Computed values

* ZrCuGe in Pnma: r²SCAN magnetic moment 0.00 μB per atom
* samarium iridium silicide (SmIrSi) in I41md: r²SCAN enthalpy of formation -1.06 eV/atom
* silver gold sulfide (Ag2Au3S5) in C2/m, neutral silver-site vacancy (V_Ag), at the Ag-rich extreme: r²SCAN ΔE_f 1.19 eV
* lead aluminum oxide (Pb2Al2O5) in C2: HSE computed minimum direct band gap 3.36 eV, calculated density 6.05 g/cm^3, formation energy with respect to competing phases 122 meV/atom; vs observed: Pb2Al2O5 (cubic): density = 6.65 g/cm³
* Os3Ag/Os(0001) under −1% strain at 265 °C and 1000 Pa: RPBE minimum energy change for swapping with a second-layer atom 2.20 eV, O + H activation energy E_a 1.76 eV, activation energy for OH + H 0.91 eV
* actinium silicide (AcSi2) in P6/mmm, (11-21) slab: GGA-PBE surface energy per unit area 0.73 J/m²
* WS2 containing 10^20.7 Nb atoms/cm³, grown at 1000 °C and anion richness 0.85 (0 = anion-poor, 1 = anion-rich): r2SCAN log10 of the p-type carrier density in 1/cm³ 20.70, solid solubility as log10(atoms/cm³) 20.81, thermodynamic supersaturation -0.0874 eV
* Ir3Be2 in I4/mmm: r²SCAN calculated density 16.69 g/cm^3, formation energy with respect to competing phases 386 meV/atom, E_coh per atom 5.87 eV/atom, D(E_F) 0.59 per eV per atom
* Ge: the Ge(001) surface with 1 Cl, 1 Ge, 1 S and 2 H added, structure 9474d8: PBEsol energy relative to the initial configuration -2.16 eV
* double perovskite Cs2AgInF6 in Fm-3m: HSE computed band gap 4.14 eV
* In2O(PO4) in P-1: r2SCAN+rVV10 calculated density 5.72 g/cm^3, formation energy with respect to competing phases -21 meV/atom, E_coh per atom 5.04 eV/atom
* Na9Li19Si7O28 in P1: r²SCAN enthalpy of formation -2.45 eV/atom
* CsLaBe4N4 in P4/nbm: r2SCAN+rVV10 computed band gap 1.47 eV
* lead yttrium copper sulfide (PbYCuS3) in Pnma: r2SCAN+rVV10 magnetic moment 0.00 μB per atom
* intermetallic Sr3Al2Sn2 in Immm: GGA-PBE mean atomic volume 32.1 Å^3/atom; vs observed: volume = 31.21 Å³/atom (diffraction)
* potassium bismuth fluoride (KBiF4) in I41/amd: HSE computed minimum direct band gap 6.22 eV